At the DFT-PBEsol level, monoclinic Ge5SnSiC5 (Pm, #6) (+1% [010] uniaxial strain, lateral dimensions fixed) shows an average DOS within approximately ±0.4 eV of the Fermi level of 0.137 states/eV per atom, a strain energy Es of 1.061 meV/atom and a stress along the uniaxial loading direction (positive for tension) of 2.585 GPa. At the r2SCAN+D3(BJ)-ATM level, rhombohedral Ti8C5 (R-3m, #166) (biaxially strained by -1% in the (11-20) plane) shows an average DOS within approximately ±0.4 eV of the Fermi level of 0.462 states/eV per atom, a strain energy Es of 3.092 meV/atom and a mean biaxial stress (tension positive) of -4.152 GPa. According to LDA+SOC, trigonal Nb5MoC3N3 (P3m1, #156) has an average DOS within approximately ±0.4 eV of the Fermi level of 0.435 states/eV per atom. At the DFT-PBEsol level, tetragonal RuFe2Pd (P4/mmm, #123) (remark: doubtful) shows an average DOS within approximately ±0.4 eV of the Fermi level of 1.226 states/eV per atom and a maximum atom-resolved spin moment of 3.010 μ_B. At the DFT-PBEsol level, orthorhombic ordered NiSi0.25Ge0.75 (Pmn21, #31) (under uniaxial strain of +3% in the [001] direction) shows an average DOS within approximately ±0.4 eV of the Fermi level of 0.325 states/eV per atom and a stress along the uniaxial loading direction (positive for tension) of 2.558 GPa. At the DFT-PBEsol level, orthorhombic Ag2In (Pmm2, #25) (biaxially strained by +2.4% in the (100) plane) shows an average DOS within approximately ±0.4 eV of the Fermi level of 0.302 states/eV per atom. At the r2SCAN+rVV10 level, tetragonal NbPtSi2 (P4/mmm, #123) shows an average DOS within approximately ±0.4 eV of the Fermi level of 0.516 states/eV per atom. Measurements on unstrained Sr3Fe2O5Br2 (I4/mmm) find an ordered moment of 4.07 μB (for Fe, 2 K, neutron powder diffraction). According to optB88-vdW, tetragonal Sr3Fe2O5Br2 (I4/mmm, #139) ((001)-plane biaxial strain: +1.5%, cell clamped out of plane) (remark: not the ground state) has an average DOS within approximately ±0.4 eV of the Fermi level of 0.337 states/eV per atom, a spin polarisation near the Fermi level of -24.03 % and a maximum atom-resolved spin moment of 3.358 μ_B. At the WC level, trigonal Ti3Mo3Al2C4 (P3m1, #156) shows an average DOS within approximately ±0.4 eV of the Fermi level of 0.498 states/eV per atom. At the revPBE level, NaLiNi4O6 (P-3m1) (remark: doubtful) shows an average DOS within approximately ±0.4 eV of the Fermi level of 0.671 states/eV per atom, a spin polarisation near the Fermi level of -3.32 % and a maximum atom-resolved spin moment of 1.075 μ_B. At the DFT-PBE level, hexagonal Rh5B4 (P63/mmc, #194) shows an average DOS within approximately ±0.4 eV of the Fermi level of 0.328 states/eV per atom. According to DFT (LDA), Ti8N5 (P-4m2) (-1.5% biaxial strain in the (100) plane) has an average DOS within approximately ±0.4 eV of the Fermi level of 0.562 states/eV per atom. According to DFT-PBE, TiRuIr2O8 (Cmm2) (+1.6% uniaxial strain along [010]) has an average DOS within approximately ±0.4 eV of the Fermi level of 0.507 states/eV per atom, a strain energy Es of 3.056 meV/atom and a stress along the uniaxial loading direction (positive for tension) of 5.793 GPa. According to DFT (LDA), hexagonal MgCo6Ge6 (P6/mmm, #191) has an average DOS within approximately ±0.4 eV of the Fermi level of 0.631 states/eV per atom. According to DFT-r2SCAN, hexagonal MnMoN2 (P-6m2, #187) has an average DOS within approximately ±0.4 eV of the Fermi level of 0.398 states/eV per atom and a maximum atom-resolved spin moment of 2.586 μ_B. According to DFT-r2SCAN, hexagonal Mn5Si3 (P63/mcm, #193) ((0001)-plane biaxial strain: +3%, cell clamped out of plane) has an average DOS within approximately ±0.4 eV of the Fermi level of 1.000 states/eV per atom, a strain energy Es of 35.20 meV/atom and a mean biaxial stress (tension positive) of 16.34 GPa. At the DFT-PBE level, HfTi4Se10 (P-3m1) (-0.8% biaxial strain in the (0001) plane) (remark: doubtful: the average over energy may be far from the value at the Fermi level itself, and can even change the other way) shows an average DOS within approximately ±0.4 eV of the Fermi level of 0.294 states/eV per atom. According to DFT-PBE, Hf2Zr5N7 (C2/m) (C2/m order with 48% unlike pairs) has an average DOS within approximately ±0.4 eV of the Fermi level of 0.322 states/eV per atom and a ΔE relative to the C2/m ordered structure (38% unlike pairs) of 0.762 meV/atom. At the LAK level, W3Hf5Si6Ge2 (Pmm2) shows an average DOS within approximately ±0.4 eV of the Fermi level of 0.391 states/eV per atom. At the DFT-PBE level, HfMoSi (Pnma) shows an average DOS within approximately ±0.4 eV of the Fermi level of 0.443 states/eV per atom. According to DFT-PBEsol, orthorhombic ZrMoTi2O8 (C222, #21) has an average DOS within approximately ±0.4 eV of the Fermi level of 0.383 states/eV per atom, a spin polarisation near the Fermi level of 65.06 % and a maximum atom-resolved spin moment of 1.223 μ_B. According to DFT (LDA), Ge2Sn (P3m1) (-2.25% biaxial strain in the (0001) plane) has an average DOS within approximately ±0.4 eV of the Fermi level of 0.168 states/eV per atom. According to SCAN, WN (P63mc) has an average DOS within approximately ±0.4 eV of the Fermi level of 0.368 states/eV per atom. According to DFT-PBE, monoclinic Zr2TiN3 (C2/m, #12) has an average DOS within approximately ±0.4 eV of the Fermi level of 0.377 states/eV per atom.